Simulation summary

PBEsol predicts that Heusler Ni2MnSn has a volume per atom of 13.2 Å³/atom. In the lab, it shows a volume of 13.91 Å³/atom (diffraction).
SevenNet-0 (machine-learned potential) gives Mo1 Si6 W2 (C222, No. 21) a volume per atom of 13.6 Å³/atom.